DFT results

monoclinic Sn4ZnPbS2Te4 (Cm) | PET-OMat-S (machine-learned potential) | volume 32.1 Å3/atom
zinc-blende gallium(III) arsenide | PBEsol | volume 22.7 Å3/atom [experiment: volume = 22.59 Å³/atom (diffraction)]